Crystal & Symmetry & Case & experimental value & Theory & Remark & Result \\
\hline
tantalum niobium boride TaNbB$_{2}$ & #9 & - & - & PW91 & - & calculated band gap 0.00 eV \\
CrGa2O4 & Fd-3m & - & - & PET-OMat-S (machine-learned potential) & not the ground state & volume 11.3 Å³/atom \\
Ti$_{6}$C$_{5}$N & #164 & - & - & PBEsol & - & volume 9.8 Å³/atom \\
sodium carbide NaC & #142 & under biaxial strain of +2.25% in the (001) plane & unstrained NaC (tetragonal, I41/acd): density 1.575 g/cm³; unstrained NaC (I41/acd): a = 6.757, c = 12.701 Å (diffraction) & PBE & - & lattice constant a 6.934 Å; lattice constant c 12.47 Å; density 1.550 g/cm³; mean distance to the nearest neighbour 1.954 Å; shortest distance from C to its first shell of neighbours 1.265 Å; longest distance from C to its first shell of neighbours 1.265 Å \\
wurtzite BP & - & pressure: 7.5 GPa & BP (F-43m) at ambient pressure: volume 11.68 Å³/atom (diffraction) & WC & - & volume 11.3 Å³/atom \\
indium aluminum nitride InAlN$_{2}$ & #156 & +3% uniaxial deformation along [0001], cell otherwise fixed & Al0.5In0.5N (alloy, wurtzite, P63mc): optical gap 2.56 eV (film, sputtered on sapphire, degenerate n-type 10^20-10^21 cm-3, Burstein-Moss shifted) & HSE06@PBE & - & calculated band gap 1.10 eV \\
molybdenum oxide MoO$_{3}$ & #221 & in the unit cell of ReO$_{3}$ & unstrained MoO3 (orthorhombic alpha, Pnma): highest zone-centre phonon 994 cm⁻¹ (powder, micro-Raman) & BLYP+U & without LO-TO splitting & highest zone-center phonon frequency 523 cm-1 \\
Ge2ZrHfO6 & P4/mmm & - & - & PBE & - & volume 13.9 Å³/atom \\
gallium scandium aluminum nitride GaScAlN$_{3}$ & #107 & - & - & PBE & - & formation energy -0.96 eV/atom \\
Hf6BSn2 & P-62m & - & - & PET-OMat-S (machine-learned potential) & - & lowest optical phonon at the zone centre (negative if imaginary) 75.26 cm⁻¹ \\
GaAl3O6 & Pm & +2.4% biaxial strain in the (001) plane & GaAl3O6 (alloy, R-3c): band gap 7.88 eV (film, XPS energy-loss onset) & LDA & - & calculated band gap 2.92 eV \\
intermetallic WAg & #65 & - & - & LDA & - & formation energy 0.61 eV/atom \\
Ti$_{8}$Si$_{5}$Ge$_{3}$ & #6 & under biaxial strain of +2% in the (001) plane & - & PBEsol & - & volume 14.7 Å³/atom \\
indium gallium sulfide InGaS$_{2}$ & #186 & in the unit cell of InGaSe$_{2}$ & - & HSE06@PBE & - & calculated band gap 1.15 eV \\
SrAgSF & #129 & [001] axis strained uniaxially by -3.6% & - & PBEsol & doubtful & static dielectric constant 17.1 \\
magnesium indium gallium oxide Mg$_{2}$InGa$_{3}$O$_{8}$ & #166 & - & - & SevenNet-l3i5 (machine-learned potential) & - & formation energy -2.04 eV/atom \\
Sn$_{2}$GeSe$_{6}$ & - & freestanding sheet, biaxially strained in plane by +6% & - & PET-OMat-S (machine-learned potential) & without LO-TO splitting & highest zone-center phonon frequency 233 cm-1 \\
intermetallic Be$_{12}$Co & #139 & under biaxial strain of -0.5% in the (001) plane & - & PET-OMat-S (machine-learned potential) & - & energy relative to the unstrained cell 0.424 meV/atom; mean in-plane stress, positive in tension -1.704 GPa \\
Hf2ZrMoSi4 & Pmmm & - & - & PET-OMAD-S (machine-learned potential) & - & lowest optical phonon at the zone centre (negative if imaginary) -132.0 cm⁻¹ \\
diamond-structure Pb & Fd-3m & - & Pb (Fm-3m): volume 30.32 Å³/atom (diffraction) & PW91 & - & volume 43.2 Å³/atom \\
yttrium scandium indium nitride Y$_{6}$ScInN$_{8}$ & #12 & strained +3.6% in shear between [001] and [010] & - & PBE & - & mean distance to the nearest neighbour 2.372 Å; shortest distance from N to its first shell of neighbours 2.306 Å; longest distance from N to its first shell of neighbours 2.478 Å \\
tungsten molybdenum sulfide WMoS$_{4}$ & - & freestanding sheet, biaxially strained in plane by +2% & - & PBE & - & lowest optical phonon at the zone centre (negative if imaginary) 136.0 cm⁻¹ \\
tantalum vanadium oxide TaVO$_{5}$ & #11 & - & TaVO5 (Pnma): volume 16.19 Å³/atom (diffraction) & PET-OMAD-S (machine-learned potential) & - & volume 12.8 Å³/atom \\
Cs$_{2}$Au$_{2}$Br$_{5}$Cl & #42 & under biaxial strain of -3% in the (001) plane & - & PBE & - & lattice constant a 10.79 Å; lattice constant b 11.41 Å; lattice constant c 11.39 Å; density 5.186 g/cm³; mean distance to the nearest neighbour 2.750 Å; shortest distance from Cs to its first shell of neighbours 3.941 Å \\
Zn4Se2TeS & Pmm2 & - & - & PBEsol & - & volume 22.8 Å³/atom \\
intermetallic Pd$_{3}$Cu$_{3}$Sn$_{2}$ & #166 & pressure: 16 GPa & - & r2SCAN & - & volume 13.8 Å³/atom \\
Ge$_{3}$Si & #156 & [1$\bar{1}$00] axis strained uniaxially by +2.4% & - & PBEsol & - & mean transverse strain -0.451 % \\
GaAl2Sb3 & P3m1 & - & - & PET-OMat-S (machine-learned potential) & - & shear modulus (Hill average) 28.86 GPa; Young's modulus (Hill average) 72.22 GPa; elastic constant C11 91.92 GPa; elastic constant C12 29.37 GPa; elastic constant C13 23.85 GPa; elastic constant C33 97.44 GPa \\
manganese iron cobalt boride MnFe$_{2}$CoB$_{2}$ & #8 & under biaxial strain of -0.8% in the (001) plane & - & r2SCAN & - & net magnetic moment 1.51 μB/atom \\
scandium aluminum nitride ScAlN$_{2}$ & #123 & strained +3% in shear between [100] and [001] & - & r2SCAN & - & mean electron effective mass 0.28 m_e \\
scandium indium gallium oxide ScIn$_{2}$GaO$_{6}$ & #146 & under biaxial strain of -2.4% in the (0001) plane & - & PBE & - & energy relative to the unstrained cell 14.79 meV/atom; mean in-plane stress, positive in tension -8.337 GPa \\
Janus SnSSe & P3m1 & at 4 GPa & - & PBE+D3(BJ) & - & change in volume -8.852 % \\